TaMo3S8 [Imm2] by r²SCAN+D3(BJ) → lattice constant a 3.214 Å, lattice constant b 24.39 Å, lattice constant c 5.569 Å, density 5.517 g/cm³, mean distance to the nearest neighbour 2.411 Å, shortest distance from Mo to its first shell of neighbours 2.409 Å
NiAs-type CrTe [P63/mmc] by DFT (PBEsol) → lattice constant a 4.032 Å, lattice constant c 5.926 Å, density 7.148 g/cm³, mean distance to the nearest neighbour 2.759 Å, shortest distance from Cr to its first shell of neighbours 2.759 Å, longest distance from Cr to its first shell of neighbours 2.963 Å [measured: a = 3.97, c = 6.19 Å (295 K, X-ray diffraction)]
TlSe-type TlInS2 [I4/mcm] by r2SCAN meta-GGA → lattice constant a 7.902 Å, lattice constant c 6.699 Å, density 6.087 g/cm³, mean distance to the nearest neighbour 2.711 Å
Hf4S2Se3Te3 [P3m1], +2% uniaxial strain along [1-100] by PBE+D3(BJ) → lattice constant a 3.797 Å, lattice constant c 24.84 Å, density 7.574 g/cm³, mean distance to the nearest neighbour 2.674 Å, shortest distance from Hf to its first shell of neighbours 2.529 Å, longest distance from Hf to its first shell of neighbours 2.887 Å
Eu2Rh5Si4 [Fmmm] by PBE+U → lattice constant a 5.730 Å, lattice constant b 10.03 Å, lattice constant c 13.72 Å
spinel CdCr2S4 [Fd-3m] by r2SCAN meta-GGA → lattice constant a 10.29 Å, density 4.207 g/cm³, mean distance to the nearest neighbour 2.435 Å [measured: a = 10.21 Å (spinel), density = 4.26 g/cm³ (spinel, X-ray)]
Zr6TiN7 [R-3m], +0.5% isotropic strain within the (0001) plane by DFT-LDA → lattice constant a 3.190 Å, lattice constant c 54.05 Å, density 7.252 g/cm³, mean distance to the nearest neighbour 2.239 Å, shortest distance from N to its first shell of neighbours 2.170 Å, longest distance from N to its first shell of neighbours 2.267 Å
B2CS [R3m], pressure: 4.5 GPa by DFT (PBEsol) → lattice constant a 2.878 Å, density 3.141 g/cm³, mean distance to the nearest neighbour 1.676 Å, shortest distance from S to its first shell of neighbours 1.883 Å, longest distance from S to its first shell of neighbours 1.883 Å, change in volume -2.813 %
orthorhombic ZnGeN2 by DFT (PBEsol) → lattice constant a 5.459 Å, lattice constant b 6.420 Å, lattice constant c 5.197 Å, density 6.054 g/cm³, mean distance to the nearest neighbour 1.906 Å, shortest distance from Zn to its first shell of neighbours 2.015 Å [measured: a = 5.467, b = 6.446, c = 5.191 Å (powder XRD, on the paper's own axes)]
TaWS4, 2D slab by DFT (PBE) → lattice constant a 3.272 Å, lattice constant b 5.685 Å, mean distance to the nearest neighbour 2.437 Å, height between the outermost atoms 3.139 Å, shortest distance from Ta to its first shell of neighbours 2.458 Å, longest distance from Ta to its first shell of neighbours 2.481 Å
WMo3Ru12 [Pmm2], under uniaxial strain of -3% in the [001] direction by DFT (PBEsol) → lattice constant a 4.337 Å, lattice constant b 5.504 Å, lattice constant c 9.132 Å, density 12.83 g/cm³, mean distance to the nearest neighbour 2.660 Å, shortest distance from W to its first shell of neighbours 2.667 Å
Pb2HgSn2Te5 [P4mm], pressure: 4 GPa by r2SCAN meta-GGA → lattice constant a 4.329 Å, lattice constant c 15.69 Å, density 8.419 g/cm³, mean distance to the nearest neighbour 3.030 Å, shortest distance from Pb to its first shell of neighbours 3.015 Å, longest distance from Pb to its first shell of neighbours 3.408 Å
V4Zn5 [I4/mmm], -0.8% biaxial strain in the (001) plane by DFT (PBEsol) → lattice constant a 8.662 Å, lattice constant c 3.198 Å, density 7.346 g/cm³, mean distance to the nearest neighbour 2.538 Å, shortest distance from V to its first shell of neighbours 2.514 Å, longest distance from V to its first shell of neighbours 3.198 Å [measured: unstrained V4Zn5 (I4/mmm): a = 8.91, c = 3.224 Å (diffraction)]
GeBi2Sb2Te7 [P3m1], -0.8% isotropic strain within the (0001) plane by rev-vdW-DF2 → lattice constant a 4.312 Å, lattice constant c 24.03 Å, density 6.984 g/cm³, mean distance to the nearest neighbour 3.047 Å, shortest distance from Te to its first shell of neighbours 3.002 Å, longest distance from Te to its first shell of neighbours 3.266 Å
Mo6PbS8 Chevrel phase, +2.4% isotropic strain within the (0001) plane by DFT (PBEsol) → lattice constant a 9.299 Å, lattice constant c 11.32 Å, density 6.109 g/cm³, mean distance to the nearest neighbour 2.424 Å, shortest distance from Mo to its first shell of neighbours 2.374 Å, longest distance from Mo to its first shell of neighbours 2.726 Å [measured: unstrained Mo6PbS8 (Chevrel, R-3): density = 6.18 g/cm³; unstrained Mo6PbS8 (rhombohedral, R-3): a = 9.2, c = 11.43 Å (hexagonal axes)]
PbBrI [P3m1], +0.8% biaxial strain in the (0001) plane by rev-vdW-DF2 → lattice constant a 4.531 Å, lattice constant c 6.578 Å, density 5.879 g/cm³, mean distance to the nearest neighbour 3.132 Å, shortest distance from Pb to its first shell of neighbours 3.076 Å, longest distance from Pb to its first shell of neighbours 3.243 Å
Ru5Si3 [Pbam], +1.6% isotropic strain within the (001) plane by DFT (PBEsol) → lattice constant a 5.291 Å, lattice constant b 9.925 Å, lattice constant c 3.957 Å, density 9.424 g/cm³, mean distance to the nearest neighbour 2.426 Å, shortest distance from Si to its first shell of neighbours 2.395 Å
half-Heusler TiCoSb by DFT (PBE) → lattice constant a 5.890 Å, density 7.431 g/cm³, mean distance to the nearest neighbour 2.550 Å, shortest distance from Co to its first shell of neighbours 2.550 Å, longest distance from Co to its first shell of neighbours 2.550 Å [measured: a = 5.883 Å (C1b half-Heusler, X-ray powder diffraction)]
ScYTi2O6 [R32], pressure: 4.5 GPa by DFT (PBEsol) → lattice constant a 5.420 Å, lattice constant c 12.65 Å, density 5.038 g/cm³, mean distance to the nearest neighbour 2.001 Å, mean distance from the Ti site to its 6 nearest neighbours 1.980 Å
Er2Cr3Pd2 [Cmcm] by DFT (PBE) → lattice constant a 4.289 Å, lattice constant b 17.82 Å, lattice constant c 6.817 Å
CdPtF6 [R-3] by DFT (PBEsol) → lattice constant a 5.124 Å, lattice constant c 14.54 Å, density 6.353 g/cm³, mean distance to the nearest neighbour 1.975 Å [measured: a = 5.116 Å (single crystal, X-ray diffraction), density = 6.28 g/cm³ (LiSbF6 type, powder)]
IrPt2NiSi4 [Pm], -4.5% isotropic strain within the (001) plane by DFT (PBEsol) → lattice constant a 5.139 Å, lattice constant b 3.348 Å, lattice constant c 6.200 Å, density 11.73 g/cm³, mean distance to the nearest neighbour 2.354 Å, shortest distance from Ni to its first shell of neighbours 2.335 Å
Bi2RuFeO6 [R3], under uniaxial strain of -1.5% in the [0001] direction by DFT (PBE) → lattice constant a 5.683 Å, lattice constant c 13.63 Å, density 8.769 g/cm³, mean distance to the nearest neighbour 2.089 Å, shortest distance from Fe to its first shell of neighbours 1.985 Å, longest distance from Fe to its first shell of neighbours 2.162 Å
Co2NiSn2S2 [C2/m], -0.75% isotropic strain within the (001) plane by DFT (PBE) → lattice constant a 9.242 Å, lattice constant b 5.427 Å, lattice constant c 5.442 Å, density 7.091 g/cm³, mean distance to the nearest neighbour 2.323 Å, shortest distance from Co to its first shell of neighbours 2.178 Å